Computed values

Calculations on InN with DFT (r2SCAN) yield a volume of 16 Å³/atom. Measurements on it find a volume of 15.39 Å³/atom (diffraction).
Calculations on a two-dimensional structure of rhombohedral MoS₂ (number of layers: 3) with DFT (LDA) (remark: doubtful) yield an electron affinity of 4.3 eV. In experiments on MoS2 (P63/mmc), the electron affinity is 4 eV.
With DFT-PBEsol, we obtain for the (001) surface of CsSi (Cmcm) (9.7 Å film) a mean distance to the nearest neighbour of 2.943 Å, a distance between the film's outermost nuclei of 9.678 Å and a shortest distance between two atoms of 2.194 Å.
With DFT (r2SCAN), we obtain for a two-dimensional structure of ordered Hf₀.₅Ti₀.₅SSe (#10) (1-layer slab) a density of states within about 0.2 eV of the Fermi level of 0.069 states/eV per atom.
With DFT-PBEsol, we obtain for a Vac_Cu⁰ center in CuAl₃ (#164) (36-atom cell, Cu-rich growth conditions) a formation energy of 0.8 eV.
Calculations on the (010) surface of PtGe2 (Pnnm) (12.4 Å film) with revPBE yield a work function of 4.3 eV.
Calculations on ordered Na₁.₅Li₀.₅SbNbO₆ (#146) with DFT-PBE yield an electron effective mass of 0.53 m_e.
Calculations on a Nᵢ⁰ center in AlB₂N₃ (#36) (48-atom supercell) with DFT (r2SCAN) yield a net spin moment of the cell of 1 μB and a largest spin moment on one atom of 0.498 μB.
Calculations on a Vac_Al⁰ center (next to 2 As and 2 Sb) in ordered In₀.₁₂₅Ga₀.₅Al₀.₃₇₅Sb₀.₇₅As₀.₂₅ (#6) (32-atom cell, μi = μi(pure element)) with SevenNet-0 (machine-learned potential) yield a formation energy of 1.6 eV.
With DFT (LDA), we obtain for the (112̄0) surface plane of ordered Ga₀.₅Al₀.₅P₀.₇₅As₀.₂₅ (#160) (d_slab = 9.8 Å) an ionization potential of 5.5 eV.
With DFT-PBEsol, we obtain for the (112̄0) surface plane of rhombohedral LiNbO₃ (#161) (d_slab = 7.7 Å) an electron affinity of 4.5 eV. Measurements on LiNbO3 (R3c) find an electron affinity of 1.5 eV.
Calculations on the (001) surface plane of RuIn₃ (#136) (d_slab = 3.6 Å) with DFT-PBE yield an electron affinity of 4.0 eV.
With PET-MAD-S 1.6 (machine-learned potential), we obtain for the (0001) surface plane of LiAg₃ (#194) (d_slab = 11.7 Å) a surface energy of 0.8 J/m2.
With BLYP, we obtain for the (100) surface plane of ordered Mg₀.₂Cd₀.₂Zn₀.₆Se (#44) (d_slab = 4.1 Å) a calculated smallest direct gap of 2.458 eV.
With SCAN, we obtain for a neutral Sn vacancy (next to 4 Ge) in SnGeSi (P3m1) (24-atom cell, from the pure elements) (remark: doubtful: it includes the strain energy of another functional's geometry) a formation energy of 2.7 eV.
Calculations on the (112̄0) surface plane of AlCu (#187) (d_slab = 5.5 Å) with PET-MAD-S 1.6 (machine-learned potential) yield a surface energy of 1.3 J/m2.
With DFT-PBE, we obtain for the (112̄0) surface plane of Pb₃C₂Ge (#156) (d_slab = 4.0 Å) an ionization potential of 4.6 eV.
Calculations on the (110) surface plane of rocksalt PbTe (d_slab = 6.9 Å) with PET-OMat-S (machine-learned potential) yield a surface energy of 0.4 J/m2.
With DFT-PBE, we obtain for alpha-Ca a lattice constant a of 5.526 Å, a density of 1.578 g/cm³, a mean distance to the nearest neighbour of 3.907 Å and a mean distance from Ca to its 12 nearest neighbours of 3.907 Å. Experiment gives it a = 5.588 Å (fcc) and a density of 1.55 g/cm³ (fc cubic, 293 K).
Calculations on InAlO₃ (#8) with DFT (r2SCAN) (remark: doubtful) yield a hole mass (harmonic mean over directions) of 2.886 m_e.
Calculations on the (112̄0) surface plane of ordered CdS₀.₅Se₀.₅ (#160) (d_slab = 6.4 Å) with DFT-PBE yield an ionization potential of 5.8 eV.
Calculations on Ti₄Ta₂HfVSi₈ (#65) with DFT-PBEsol yield a volume of 15 Å³/atom.
With DFT-PBE, we obtain for a neutral H interstitial in Mg3B2O6 (Pnnm) (44-atom cell) a net spin moment of the cell of 1 μB and a largest spin moment on one atom of 0.266 μB.
With DFT-PBEsol, we obtain for BaSrTiSnO₆ (#82) a lattice constant a of 5.665 Å, a lattice constant c of 8.055 Å, a density of 6.263 g/cm³, a mean distance to the nearest neighbour of 2.123 Å and a shortest distance between two atoms of 1.961 Å.
Calculations on ordered Ge₀.₅Sn₀.₂₅Si₀.₂₅O₂ (#47) with SevenNet-0 (machine-learned potential) yield a bulk modulus of 220 GPa.
Calculations on a Zn_Bi⁰ center in KZnBi (#129) (24-atom cell, μi = μi(pure element)) with DFT (LDA) (remark: doubtful: it includes the strain energy of another functional's geometry) yield a formation energy of 1.4 eV.
With WC, we obtain for the (001) surface plane of Ta₂NbSi₆ (#21) (d_slab = 6.6 Å) a density of states within about 0.2 eV of the Fermi level of 0.822 states/eV per atom.
Calculations on Ge substituting for Al (3-fold site) in Al2CS (R3m) (7.14% Ge) with DFT-PBE yield a lattice constant a of 3.442 Å, a lattice constant c of 18.33 Å, a mean distance from the doped site to its 3 nearest neighbours of 1.994 Å and a change in volume per atom of -0.219 %.
With HSE03, we obtain for the (112̄0) surface plane of GeSi₂ (#156) (film thickness: 7.8 Å, termination: H) a calculated band gap of 1.7 eV.
Calculations on a Vac_Ga⁰ center (site 1 of 4) in ordered Sc₀.₁₂₅Ga₀.₅Al₀.₃₇₅N (#6) (32-atom supercell) with DFT (r2SCAN) (remark: doubtful: the cell, or its vacuum, may be too small for this result) yield a net spin moment of the cell of 0.999 μB and a largest spin moment on one atom of 0.573 μB.
Calculations on a Cu_Ir center in Ir (sublattice concentration 1/27) with PW91 yield a density of states within about 0.4 eV of the Fermi level of 0.968 states/eV per atom.
With DFT-PBE, we obtain for a Liᵢ⁰ center in layered hexagonal AlN (32-atom supercell) a calculated widest gap near the Fermi level of 3.237 eV and a calculated gap between filled and empty levels of 0.000 eV. Experimentally, undoped AlN (adamantine, P63mc) has a band gap of 6.2 eV (300 K).